Simulation summary

Calculations on Mg4Si3GeN8 (space group P1) (-1.2% uniaxial strain along [010]) with r2SCAN yield a lowest optical phonon at the zone centre (negative if imaginary) of 199.6 cm⁻¹, a mean electronic relative permittivity of 4.204 and a long-wavelength refractive index (mean over directions) of 2.050. With SOGGA, we obtain for In5P3As2 (space group I-4m2) an energy of formation of -0.15 eV/atom. With r2SCAN+D3(BJ), we obtain for GaB2P2Sb (space group P3m1) a calculated band gap of 0.44 eV. With SevenNet-l3i5 (machine-learned potential), we obtain for ScAuC2 (space group Amm2) (remark: doubtful: it relaxed to a cell whose proportions differ from the given one's by over 8%) a volume of 14.7 Å³/atom. With BLYP, we obtain for Ba2AuO2Br (space group R-3m) (remark: without LO-TO splitting) a top optical phonon of 531 cm-1. With PET-OMAD-S (machine-learned potential), we obtain for ZrInZn2 (space group P4/mmm) a lowest optical phonon at the zone centre (negative if imaginary) of 92.88 cm⁻¹. Calculations on lithium niobite (space group P63/mmc) ((10-10) plane strained biaxially by -1%) with PBEsol yield a lowest optical phonon at the zone centre (negative if imaginary) of 73.65 cm⁻¹, a mean electronic relative permittivity of 8.581 and a long-wavelength refractive index (mean over directions) of 2.929. With evGW0@r2SCAN, we obtain for MgTe (space group F-43m) a calculated band gap of 4.11 eV. As measured, it has a band gap of 3.6 eV.